DFT results

When SrN$_2$ [C2/c] is calculated with DFT (r2SCAN), the largest atom-resolved magnetic moment is 0.25 μ_B, the μ$_{0M}$ is 0.00 T, the absolute spin polarisation at the Fermi level is 0.00 % and the energetic preference for ferromagnetism over the lowest-lying alternative ordering is -40 meV per magnetic atom.
When Mg$_2$Ta$_2$O$_5$ [Im$\bar{3}$m] is calculated with DFT (r2SCAN) (remark: the magnetic order is undecided), the largest atom-resolved magnetic moment is 0.11 μ_B, the μ$_{0M}$ is 0.08 T and the absolute spin polarisation at the Fermi level is 100 %.
When LuCo [I4$_1$/amd] is calculated with DFT (r2SCAN), the largest atom-resolved magnetic moment is 1.31 μ_B, the μ$_{0M}$ is 0.00 T, the absolute spin polarisation at the Fermi level is 0.00 % and the energetic preference for ferromagnetism over the lowest-lying alternative ordering is -65 meV per magnetic atom.
We ran DFT (r2SCAN) on NaFeS$_2$ [I4/mcm] and found that its largest atom-resolved magnetic moment is 3.42 μ_B, its μ$_{0M}$ is 0.00 T and its energetic preference for ferromagnetism over the lowest-lying alternative ordering is -440.5 meV per magnetic atom.
We ran DFT (r2SCAN) on CaIrO3F [Pn-3] and found that its largest atom-resolved magnetic moment is 0.43 μ_B, its μ$_{0M}$ is 0.00 T, its absolute spin polarisation at the Fermi level is 0.00 % and its energetic preference for ferromagnetism over the lowest-lying alternative ordering is -13 meV per magnetic atom.
When Fe$_2$GeO$_5$ [I4$_1$/amd] is calculated with r²SCAN+U, the largest atom-resolved magnetic moment is 4.02 μ_B, the μ$_{0M}$ is 0.00 T and the energetic preference for ferromagnetism over the lowest-lying alternative ordering is -59 meV per magnetic atom.
We ran r²SCAN+rVV10 on CrVSbTe$_3$ [Pnma] and found that its largest atom-resolved magnetic moment is 3.16 μ_B, its μ$_{0M}$ is 0.00 T, its absolute spin polarisation at the Fermi level is 0.00 % and its energetic preference for ferromagnetism over the lowest-lying alternative ordering is -11.3 meV per magnetic atom.
Experiment gives CuO (monoclinic tenorite, AF1 collinear AFM phase, C2/c) an ordered moment of 0.68 μB (for Cu, neutron diffraction). When CuO [P21/c] is calculated with r²SCAN+U, the largest atom-resolved magnetic moment is 0.64 μ_B, the μ$_{0M}$ is 0.00 T and the energetic preference for ferromagnetism over the lowest-lying alternative ordering is -50 meV per magnetic atom.
When Cu$_3$Co$_9$O$_{16}$ [P$\bar{4}$] is calculated with r²SCAN+U, the largest atom-resolved magnetic moment is 2.51 μ_B, the μ$_{0M}$ is 0.09 T and the energetic preference for ferromagnetism over the lowest-lying alternative ordering is -2 meV per magnetic atom.
When Mn7Pd9 [I4/mmm] is calculated with DFT (r2SCAN), the largest atom-resolved magnetic moment is 4.17 μ_B, the μ$_{0M}$ is 0.22 T, the absolute spin polarisation at the Fermi level is 28 % and the energetic preference for ferromagnetism over the lowest-lying alternative ordering is -149 meV per magnetic atom.
When MgHf$_3$Mo [P4/nmm] is calculated with DFT (r2SCAN), the largest atom-resolved magnetic moment is 0.11 μ_B, the μ$_{0M}$ is 0.03 T, the absolute spin polarisation at the Fermi level is 3 % and the energetic preference for ferromagnetism over the lowest-lying alternative ordering is 4 meV per magnetic atom.
We ran r²SCAN+rVV10 on CrSn$_3$P$_4$ [R$\bar{3}$m] (remark: the magnetic order is undecided) and found that its largest atom-resolved magnetic moment is 3.24 μ_B, its μ$_{0M}$ is 0.27 T, its absolute spin polarisation at the Fermi level is 9 % and its energetic preference for ferromagnetism over the lowest-lying alternative ordering is 3 meV per magnetic atom.
When FeScSb$_2$O$_6$ [P2$_1$/c] is calculated with r²SCAN+U+rVV10, the largest atom-resolved magnetic moment is 4.00 μ_B, the μ$_{0M}$ is 0.00 T and the energetic preference for ferromagnetism over the lowest-lying alternative ordering is -9 meV per magnetic atom.
We ran DFT (r2SCAN) on GdSc3O6 [P21/m] and found that its largest atom-resolved magnetic moment is 6.87 μ_B, its μ$_{0M}$ is 0.00 T and its energetic preference for ferromagnetism over the lowest-lying alternative ordering is -2 meV per magnetic atom.
When HfFe3Ag2As4 [Pm] is calculated with r²SCAN+rVV10, the largest atom-resolved magnetic moment is 2.76 μ_B, the μ$_{0M}$ is 0.00 T, the absolute spin polarisation at the Fermi level is 5 % and the energetic preference for ferromagnetism over the lowest-lying alternative ordering is -64 meV per magnetic atom.
When DyMn$_3$Co$_2$ [Cmmm] is calculated with DFT (r2SCAN) (remark: 4f moments left out), the largest atom-resolved magnetic moment is 3.70 μ_B, the μ$_{0M}$ is 0.58 T, the absolute spin polarisation at the Fermi level is 36 % and the energetic preference for ferromagnetism over the lowest-lying alternative ordering is -34 meV per magnetic atom.